First-principles data

With LDA, we obtain for Fe13Ge3 (space group Pm-3m, no. 221) a computed bandgap of 0.00 eV.
Calculations on SnGeBi4Te8 (space group Cm, no. 8) (uniaxial [010] strain of +1.5%) with MACE-MPA-0+D3(BJ) (machine-learned potential) yield an atomic volume of 32.7 Å³ per atom.
With HSE, we obtain for MnN2Se2 (space group C2/m, no. 12) (↑↑↓) a computed bandgap of 0.00 eV.
With r²SCAN, we obtain for Cs2TiClBr5 (space group I4mm, no. 107) a heat of formation of -1.93 eV/atom.
Calculations on VInSbF6 (space group P3, no. 143) (↑↑↓) with PBEsol+SOC yield a net magnetization of 0.11 μ_B/atom.
With MS0, we obtain for TiNbCu4Al2 (space group P4/mmm) (remark: doubtful) a net magnetization of 0.14 μ_B/atom.
Calculations on Zn4S2SeTe (space group P3m1, no. 156) with GGA-PBEsol yield a wavenumber of the lowest-lying optical phonon at the Brillouin zone centre (negative if imaginary) of 39.97 1/cm.
Calculations on UCo2Ni2In (space group P-4m2, no. 115) with GGA-PBEsol yield a density of states within about 0.4 eV of the Fermi energy of 1.239 states/eV per atom and a relative energy vs. Imm2 ordering of -3.195 meV atom⁻¹.
Calculations on KCN (space group Cc, no. 9) (at 2 gigapascals) with GGA-PBEsol yield an energy at which optical absorption first reaches 10 per micrometre of 6.054 eV, a spectral reflectance at 589 nm of 5.674 %, a refractive index n (λ = 589 nm) of 1.625, an imaginary part of the refractive index at 589 nm of 0.000, a refractive index n (λ = 193 nm) of 2.069 and an imaginary part of the refractive index at 193 nm of 0.243. Measurements on KCN (cubic, Fm-3m) at ambient pressure find a refractive index of 1.41 (at 589 nm).
Calculations on YSeCl (space group Pmmn, no. 59) with MS2 (remark: doubtful) yield a hole eff. mass (directional harmonic avg.) of 0.731 m_0.
Calculations on SiGe (space group P-3m1) with r²SCAN yield a wavenumber of the lowest-lying optical phonon at the Brillouin zone centre (negative if imaginary) of 65.97 1/cm.
With rSCAN, we obtain for zinc-blende InN (at 10 gigapascals) an atomic volume of 14.6 Å³ per atom. In experiments on InN (P63mc) at ambient pressure, the volume is 15.39 Å³/atom (diffraction).
Calculations on Cu2CdHfSe4 (space group I-42m, no. 121) (uniaxial [001] strain of +0.5%) with MACE-MPA-0 (machine-learned potential) yield an atomic volume of 25.2 Å³ per atom.
With OFR2, we obtain for ScHf2As (space group Cmcm, no. 63) an atomic volume of 20.1 Å³ per atom.
Calculations on Cu2HgSiS2TeSe (space group P1, no. 1) (under biaxial strain of -3% in the (001) plane) with r²SCAN yield a computed minimum direct band gap of 0.664 eV.
With MS-B86bl, we obtain for Fe2As2TeSe (space group P-1) (remark: doubtful: it includes the strain energy of another functional's geometry) a heat of formation of -0.29 eV/atom.
Calculations on Pb2ZrSnO6 (space group Pm, no. 6) with mBJ yield a hole eff. mass (directional harmonic avg.) of 0.989 m_0.
With r2SCAN+rVV10+SOC, we obtain for SnPbCd2Br4I4 (space group P-1, no. 2) an average electron effective mass of 0.62 m_0.
Calculations on CsH3Cd2S2O10 (space group C2/m, no. 12) with HLE17 yield a computed minimum direct band gap of 4.610 eV.
With PET-MAD-S 1.6 (machine-learned potential), we obtain for Ba2MgF6 (space group I4/mmm, no. 139) a single-crystal elastic constant C44 of 38.56 GPa, a Poisson's ratio (Voigt–Reuss–Hill average) of 0.261, an isotropic aggregate VP of 4.795 km/s, a polycrystalline transverse sound velocity of 2.729 km/s and a Debye characteristic temperature from elastic data of 368.4 K.
With r2SCAN+D3(BJ), we obtain for Sn3S2Se4 (space group P3m1, no. 156) a mass density of 5.399 g/cc, an average nearest-neighbor distance of 2.656 angstrom, an a of 3.771 angstrom, a unit-cell parameter c of 18.39 angstrom and a mean distance between the tin site and the 6 closest atoms of 2.665 angstrom.
Calculations on Hf2Nb3MoC4 (space group P3m1) with rMS-RPBEl yield a heat of formation of -0.36 eV/atom.
With RPA@r2SCAN, we obtain for Nb5W2 (space group R-3m, no. 166) a heat of formation of -0.02 eV/atom.
With HSE06+D3(BJ), we obtain for CuBiO2 (space group P2_1/m, no. 11) a computed minimum direct band gap of 2.188 eV and a hole eff. mass (directional harmonic avg.) of 1.339 m_0.